HfZr4S10 (space group R-3m) / DFT-PBE / V/N 20 A^3/atom
C11b NbSi2, +1% biaxial strain in the (001) plane / DFT (LDA) / V/N 15 A^3/atom [measured: unstrained NbSi2 (P6222): volume 14.60 Å³/atom (diffraction)]